Calculated properties

monoclinic Ba2La2O5 (barium lanthanum oxide) [P21/c], under biaxial strain of +1.5% in the (001) plane, other dimensions fixed
functional: r2SCAN meta-GGA
mean nearest-neighbour distance: 2.429 angstrom
shortest La–X distance (X in the first shell): 2.267 angstrom
distance from La to its farthest first-shell neighbor: 2.662 angstrom

trigonal Ti3ReSe8 (titanium rhenium selenide) [P-3m1]
functional: DFT-LDA
net spin moment: 0.05 μB/atom

NbTaSi3C5 [P3m1]
functional: DFT (PBEsol)
mean atomic volume: 11.8 Å3/atom

Co2NiIn [P4/mmm]
functional: PBEsol+SOC
net spin moment: 0.76 μB/atom

tetragonal intermetallic Nb5W4Cr [P4/mmm]
functional: optB88-vdW
remark: doubtful: it includes the strain energy of another functional's geometry
E_form: 0.00 eV atom⁻¹

rhombohedral intermetallic Sc2Ti2Ir3 [R-3m], under uniaxial strain of +3% in the [1-100] direction, other dimensions fixed
functional: DFT (PBEsol)
mean nearest-neighbour distance: 2.675 angstrom
shortest Ir–X distance (X in the first shell): 2.614 angstrom
distance from Ir to its farthest first-shell neighbor: 3.066 angstrom

monoclinic AsS [C2/c], at a pressure of 3 GPa
functional: BEEF-vdW
mean atomic volume: 23.3 Å3/atom
experimental value: AsS (C2/c) at ambient pressure: volume = 25.08 Å³/atom (diffraction)

orthorhombic GaAl3P4 (gallium aluminum phosphide) [Pmm2], +1.5% (100) biaxial strain
functional: GAM
remark: without LO-TO splitting
top zone-centre optical mode: 423 cm^-1

monoclinic AuCl3 (gold chloride) [P21/c]
functional: B1WC
calculated smallest direct gap: 2.463 eV

AlMn2B2 MAB phase [Cmmm]
functional: WC
net spin moment: 0.12 μB/atom

orthorhombic intermetallic W2Ru5Cu [Amm2]
functional: MACE-MPA-0 (machine-learned potential)
E_form: 0.04 eV atom⁻¹

cubic LiNbRuSi (lithium niobium ruthenium silicide) [F-43m]
functional: DFT (PBEsol)
bulk modulus: 193 GPa

rhombohedral RbBrCl2 [R-3m], -1% (0001) biaxial strain
functional: DFT (PBEsol)
mean atomic volume: 28.9 Å3/atom

infinite-layer CuSrO2, at a pressure of 2 GPa
functional: r2SCAN meta-GGA
a: 3.891 angstrom
cell length c: 3.418 angstrom
density: 5.875 g/cc
mean nearest-neighbour distance: 2.107 angstrom
shortest O–X distance (X in the first shell): 1.946 angstrom
distance from O to its farthest first-shell neighbor: 1.946 angstrom
experimental value: CuSrO2 (Cmcm) at ambient pressure: density = 5.32 g/cm³ (single crystal, X-ray density); CuSrO2 (P4/mmm) at ambient pressure: a = 3.926, c = 3.432 Å (powder)

monoclinic BaSrSn2Se4 (barium strontium tin selenide) [P2/m]
functional: PET-MAD-S 1.6 (machine-learned potential)
mean atomic volume: 30.8 Å3/atom

cubic Cs2LiMnCl6 (cesium lithium manganese chloride) [Fm-3m]
functional: r2SCAN meta-GGA
electronic DOS in a window of about ±0.2 eV centered on the Fermi energy: 0.344 states/eV per atom
spin polarization P close to the Fermi level: 100 %
maximum local spin moment: 3.917 μ_B